* Zn12Mo (Im-3): r2SCAN computed band-gap energy 0.00 eV
* Zn2Au7 (P-31m): r2SCAN atomic volume 16.9 Å³/atom
* MoTi4GeSi2 (Imm2), biaxial ε_∥ = -2.4%, (001) plane: HISS density of states N(E) averaged over approximately E_F ± 0.2 eV 0.355 states/eV per atom, total energy per atom referenced to zero strain 11.29 meV/atom, average in-plane stress (tensile positive) -5.638 GPa
* CuNCO (P21/m), +1.5% biaxial strain in the (001) plane, other dimensions held: HSE06+D3 m_e* 2.76 m_e
* Ba2Ca2Zn2AsPBi2 (Cm): r2SCAN directionally averaged hole effective mass (harmonic mean) 0.158 m_e
* Fe5Ir (Cmmm), at 5 GPa: r2SCAN total magnetic moment per atom 2.41 μB per atom
* VNbN (P4/nmm): r2SCAN calculated density 7.508 g/cm3, ⟨d_NN⟩ 2.096 Å, lattice parameter a 3.071 Å, unit cell dimension c 7.406 Å, average distance from the V site to the atoms in its nearest-neighbour shell 2.051 Å
* ordered Ge0.875Si0.125 (P-4m2): HSE06 computed band-gap energy 0.88 eV
* C6N6O3 (P21), biaxial ε_∥ = +0.75%, (001) plane: r²SCAN+D3(BJ) atomic volume 12.9 Å³/atom
* SO2 (Aea2): rev-vdW-DF2 atomic volume 17.3 Å³/atom [experiment: volume 18.45 Å³/atom (143 K, diffraction)]
* SnAg6SO8 (I41/amd), biaxial ε_∥ = +2%, (110) plane: r2SCAN lattice parameter a 7.068 Å, unit cell dimension c 18.95 Å, calculated density 6.503 g/cm3, ⟨d_NN⟩ 1.919 Å, minimum first-shell coordination distance d_min of S 1.484 Å, maximum first-shell bond length around sulfur 1.484 Å
* Cs2CdSi (Cmcm): PET-OMat-S (machine-learned potential) shear modulus (VRH average) 6.25 GPa, modulus of elasticity (Hill average) 15.82 GPa, isotropic Poisson ratio (VRH) 0.265, polycrystalline longitudinal elastic wave velocity v_l 2.216 km s⁻¹, transverse sound velocity v_t of the polycrystalline aggregate 1.252 km s⁻¹, Debye temperature derived from elastic moduli 119.0 K
* C6H4Br2O2Se (Pc), at a pressure of 1.5 GPa: r²SCAN+D3(BJ) lowest optical phonon frequency at Γ (imaginary shown as negative) 28.86 cm-1
* Al3Se2S (P3m1), in the Ga3Se2S lattice: rev-vdW-DF2 bulk modulus B_0 35 GPa
* CaSb2O6 (P4/mmm): PBEsol enthalpy of formation -1.84 eV per atom
* AuKC2N2 (R-3m): r2SCAN (remark: doubtful: it relaxed to a cell whose proportions differ from the given one's by over 8%) computed minimum direct energy gap 3.652 eV